First-principles data

compound  symmetry  system  experiment  functional  remark  result
Cl₇Li₂Mn₂  C2/m  -  -  r2SCAN+U+rVV10 shifted to the HSE06 gap  -  direct-transition absorption coefficient α(589 nm) 14 per μm; maximum theoretical PV efficiency for a 0.5-micrometer-thick absorber (direct absorption only) 30.8 %
Ba₃MgNb₂O₉  P3̄m1  W atom occupying a Nb lattice site  -  r2SCAN with HSE06 band edges  further charges may be stable  E_ZPL (hole capture, initial charge 0) 3.59 eV; lattice relaxation energy for hole capture by the 0 charge state 0.87 eV; mean phonon energy ħω for hole capture at q = 0 79 meV; lower bound on the electron–phonon coupling strength (Huang–Rhys S) for hole capture at defect charge 0 10.9; classical hole capture barrier from the configuration coordinate diagram (initial charge 0) 2.15 eV; vertical emission energy for radiative hole capture by the 0 state 2.73 eV
Hf₂Pt₃  Cmcm  -  -  r²SCAN  -  hafnium electric field gradient (Vzz) 6.61 ×10²¹ V/m²; η of the EFG at Hf 0.27; Hf quadrupolar coupling magnitude 539 MHz; highest-frequency Hf NQR line 115 MHz
CsHgKS₂  Cmme  -  -  r2SCAN+rVV10  -  mercury electric field gradient (Vzz) -77.1 ×10²¹ V/m²; η of the EFG at Hg 0.10; Hg quadrupolar coupling magnitude 721 MHz; highest-frequency Hg NQR line 361 MHz
hexagonal cobalt (101̄0)/monoclinic bismuth disulfide (101̄) contact  -  -  -  r2SCAN+rVV10 with HSE06 band edges  this method failed a lab check: a barrier's change between two metals on one substrate  n-type Schottky barrier 0.37 eV
S₆Sc₃Y  P2₁/m  -  -  HSE06 + spin-orbit coupling  -  Seebeck coefficient at zero doping and 900 K with 1/τ(E) ∝ DOS(E) 12 μV/K
Mg3WN4  Pmn21  Nb on W's site, in the growth that favours it most  -  r2SCAN with HSE06 band edges  -  defect formation energy with EF halfway between the VBM and CBM 0.67 eV
IrU  Cmcm  -  -  r²SCAN  -  iridium electric field gradient (Vzz) -20.1 ×10²¹ V/m²; η of the EFG at Ir 0.76; Ir quadrupolar coupling magnitude 396 MHz; highest-frequency Ir NQR line 216 MHz
rhombohedral GeTe  -  -  shear modulus = 23.4 GPa (ultrasonic pulse-echo time of flight), Young's modulus = 58.5 GPa (rhombohedral, ceramic, 300 K, derived from ultrasonic sound velocities), Poisson's ratio = 0.27 (resonant ultrasound spectroscopy at room temperature)  MS2  -  isotropic shear modulus 36.2 GPa; polycrystalline Young's modulus E 85.4 GPa; effective isotropic Poisson ratio 0.179; C11 110 GPa; C12 16.7 GPa; C13 25.9 GPa
CrHf₆Si₂  P6̄2m  -  -  r2SCAN + spin-orbit coupling  -  MAE per unit volume 0.49 MJ/m³; MCA energy 0.52 meV per magnetic atom
MgIr4  I4/m  -  -  r²SCAN  -  Ir quadrupolar coupling magnitude 147 MHz; highest-frequency Ir NQR line 78.6 MHz
Al₃Ir₂NiSc₂Zr  Amm2  193Ir Mössbauer spectrum  -  r²SCAN  -  electric quadrupole splitting at the iridium nucleus 5.03 mm/s; iridium electric field gradient (Vzz) 32.2 ×10²¹ V/m²; η of the EFG at Ir 0.30